First-principles data

1. 1T-titanium diselenide (P3̄m1): PBE+D3(BJ) cell volume per atom 20.5 Å^3/atom; vs expt.: volume = 21.80 Å³/atom (diffraction)